Computed values

## wurtzite ZnSe
PET-OMat-S (machine-learned potential) results
cell volume per atom: 23.6 Å3/atom
measured: volume = 22.39 Å³/atom (diffraction)

## ordered Zr$_{0.25}$Hf$_{0.75}$O$_2$ in Pmm2
PET-MAD-S 1.6+D3(BJ) (machine-learned potential) results
cell volume per atom: 20.7 Å3/atom

## CrOCl in Pmmn
rVV10 results
cell volume per atom: 16.0 Å3/atom

## PdSi in P2$_1$3
PBE results
cell volume per atom: 14.6 Å3/atom
measured: PdSi (Pnma): volume = 14.51 Å³/atom (diffraction)

## Ca$_2$GaSn in Amm2
PET-OMat-S (machine-learned potential) results
cell volume per atom: 28.8 Å3/atom

## Pb6Se2STe3 in Cm
PET-MAD-S 1.6 (machine-learned potential) results
cell volume per atom: 31.8 Å3/atom

## ZrNbN$_2$ in P$\bar{6}$m2
PBE results
cell volume per atom: 11.4 Å3/atom

## HfTi$_2$N$_3$ in Immm
PET-MAD-S 1.6 (machine-learned potential) results
cell volume per atom: 10.3 Å3/atom

## YVRu$_2$ in P4/mmm
PBEsol results
cell volume per atom: 15.9 Å3/atom

## 3R-MoSeS in R3m
GFN1-xTB (tight binding) results
remark: doubtful: it relaxed to a cell whose proportions differ from the given one's by over 8%
cell volume per atom: 18.6 Å3/atom

## zinc-blende GaP in F$\bar{4}$3m
SevenNet-0+D3(BJ) (machine-learned potential) results
cell volume per atom: 20.1 Å3/atom
measured: volume = 20.24 Å³/atom (diffraction)

## ordered Sn$_{0.25}$Ge$_{0.5}$Si$_{0.25}$O$_2$ in C2
PBE results
cell volume per atom: 16.4 Å3/atom

## ordered PtGe$_{0.5}$Si$_{0.5}$ in Pmc2$_1$
PBE results
cell volume per atom: 16.1 Å3/atom

## Pd$_5$Pt$_3$GeSi$_7$ in Pm
PET-MAD-S 1.6 (machine-learned potential) results
cell volume per atom: 15.0 Å3/atom

## zinc-blende AgI
GFN1-xTB (tight binding) results
cell volume per atom: 36.0 Å3/atom
measured: volume = 34.31 Å³/atom (diffraction)

## Zn3Si2GeP6 in P31m
SevenNet-l3i5 (machine-learned potential) results
cell volume per atom: 20.0 Å3/atom

## MgZnCl4 in P-1
PBE+D3(BJ) results
cell volume per atom: 21.6 Å3/atom

## Na2ReI6 in R-3
rev-vdW-DF2 results
cell volume per atom: 35.7 Å3/atom

## ordered CuAl$_{0.5}$In$_{0.5}$F$_4$ in Immm
PBE results
cell volume per atom: 14.1 Å3/atom

## fcc Ti
r²SCAN results
cell volume per atom: 17.3 Å3/atom
measured: Ti (P63/mmc): volume = 17.66 Å³/atom (diffraction)

## β-Si$_3$N$_4$
PBE+D3(BJ) results
cell volume per atom: 10.5 Å3/atom
measured: volume = 10.39 Å³/atom (150 K, diffraction)

## AlInGaB$_3$N$_3$P$_3$ in P3
PBE results
cell volume per atom: 12.5 Å3/atom

## BeBr2 in Ibam
r2SCAN+D3(BJ) results
cell volume per atom: 26.4 Å3/atom
measured: volume = 26.77 Å³/atom (diffraction)

## eta-Hf$_3$N$_2$ in R$\bar{3}$m
PBE results
cell volume per atom: 14.0 Å3/atom